| Compound | Space group | Functional | Remark | Result | experiment |
|---|---|---|---|---|---|
| UBa₂Rb₃O₆ | C2/m | DFT-HSE06 | - | sizes of the largest moments within atomic spheres (U) 0.90 μB | - |
| Tl2SrFeBr6 | P-1 | DFT-HSE06 | - | sizes of the largest moments within atomic spheres (Fe) 3.63 μB | - |
| AgMn4O8 | C2/m | DFT-HSE06 | - | sizes of the largest moments within atomic spheres (Mn) 3.16 μB | - |
| WKF₆ | P-1 | DFT-HSE06 | - | sizes of the largest moments within atomic spheres (W) 0.44 μB | - |
| RbMnSeCl6 | P1 | DFT-HSE06 | - | sizes of the largest moments within atomic spheres (Mn) 3.69 μB | - |
| Cu₂La₂Ba₄O₉ | P-4n2 | DFT-HSE06 | - | sizes of the largest moments within atomic spheres (Cu) 0.67 μB | - |
| NiKBr₄ | P-1 | DFT-HSE06 | - | sizes of the largest moments within atomic spheres (Ni) 1.47 μB; sizes of the largest moments within atomic spheres (Br) 0.25 μB | - |
| Mn₂PrBaO₆ | P4/mmm | DFT-HSE06 | 4f moments left out | sizes of the largest moments within atomic spheres (Mn) 3.14 μB | - |
| PtCoCa₂O₆ | P-1 | DFT-HSE06 | - | sizes of the largest moments within atomic spheres (Co) 3.01 μB; sizes of the largest moments within atomic spheres (Pt) 0.35 μB; sizes of the largest moments within atomic spheres (O) 0.23 μB | - |
| ZrGeMoO₆ | P4₂nm | DFT-HSE06 | - | sizes of the largest moments within atomic spheres (Mo) 1.08 μB | - |
| CoSrAs₂O₇ | P2₁/c | DFT-HSE06 | - | sizes of the largest moments within atomic spheres (Co) 2.59 μB | - |
| PaCeN₂ | R-3m | DFT-HSE06 | - | sizes of the largest moments within atomic spheres (Ce) 0.90 μB | - |
| ordered RbMg₁.₅Hg₀.₅F₆ | R-3m | DFT-HSE06 | - | sizes of the largest moments within atomic spheres (Hg) 0.58 μB; sizes of the largest moments within atomic spheres (F) 0.23 μB | - |
| AlMnTlF₆ | P312 | DFT-HSE06 | - | sizes of the largest moments within atomic spheres (Mn) 4.29 μB | - |
| CoAs₄F₁₈ | P2₁/c | DFT-HSE06 | - | sizes of the largest moments within atomic spheres (Co) 2.66 μB | - |
| V₂PaCsO₇ | P4/mmm | DFT-HSE06 | - | sizes of the largest moments within atomic spheres (V) 0.69 μB | - |
| MnSi2O5 | C2/c | DFT-HSE06 | - | sizes of the largest moments within atomic spheres (Mn) 4.20 μB | - |
| Co₃P₄O₁₄ | P2₁/c | DFT-HSE06 | - | sizes of the largest moments within atomic spheres (Co) 3.12 μB; sizes of the largest moments within atomic spheres (O) 0.11 μB | - |
| Li4MnOF5 | C2/m | DFT-HSE06 | - | sizes of the largest moments within atomic spheres (Mn) 3.24 μB | - |
| CaMn2F10 | C2 | DFT-HSE06 | - | sizes of the largest moments within atomic spheres (Mn) 2.42 μB | - |
| IrGaSr₂O₆ | P2₁/c | DFT-HSE06 | - | sizes of the largest moments within atomic spheres (Ir) 0.87 μB; sizes of the largest moments within atomic spheres (O) 0.18 μB | - |
| In2CrF6 | P-1 | DFT-HSE06 | - | sizes of the largest moments within atomic spheres (Cr) 3.13 μB | - |
| TiFeSr₂O₆ | Fm-3m | DFT-HSE06 | - | sizes of the largest moments within atomic spheres (Fe) 3.56 μB | - |
| PdNi₃Ca₃O₈ | R-3m | DFT-HSE06 | - | sizes of the largest moments within atomic spheres (Ni) 1.72 μB; sizes of the largest moments within atomic spheres (O) 0.13 μB | - |
| VRb₂F₆ | Immm | DFT-HSE06 | - | sizes of the largest moments within atomic spheres (V) 0.78 μB | - |
| CrNiTl₂F₆ | I4/mmm | DFT-HSE06 | - | sizes of the largest moments within atomic spheres (Cr) 3.15 μB; sizes of the largest moments within atomic spheres (Ni) 1.75 μB | - |
| CeTe₂ | Immm | DFT-HSE06 | - | sizes of the largest moments within atomic spheres (Ce) 1.00 μB | CeTe2 (P4/nmm): ordered moment = 0.98 μB (for Ce, neutron powder diffraction) |
| Cu2Mn3O8 | C2/m | DFT-HSE06 | - | sizes of the largest moments within atomic spheres (Mn) 2.63 μB; sizes of the largest moments within atomic spheres (Cu) 0.77 μB; sizes of the largest moments within atomic spheres (O) 0.14 μB | - |
| KN₂ | C2/m | DFT-HSE06 | - | sizes of the largest moments within atomic spheres (N) 0.14 μB | - |
| TiCrLaCaO₆ | Pc | DFT-HSE06 | - | sizes of the largest moments within atomic spheres (Cr) 2.41 μB | - |
| Nb₅PbSe₈ | C2/m | DFT-HSE06 | - | sizes of the largest moments within atomic spheres (Nb) 0.13 μB | - |
| TlFe2PdBr8 | Cm | DFT-HSE06 | - | sizes of the largest moments within atomic spheres (Fe) 3.87 μB; sizes of the largest moments within atomic spheres (Pd) 1.09 μB; sizes of the largest moments within atomic spheres (Br) 0.15 μB | - |